PBEsol run on Ag3VO4 [C2/c] finished: volume per atom = 14.0 Å³ per atom [expt.: volume 14.58 Å³/atom (100 K, diffraction)]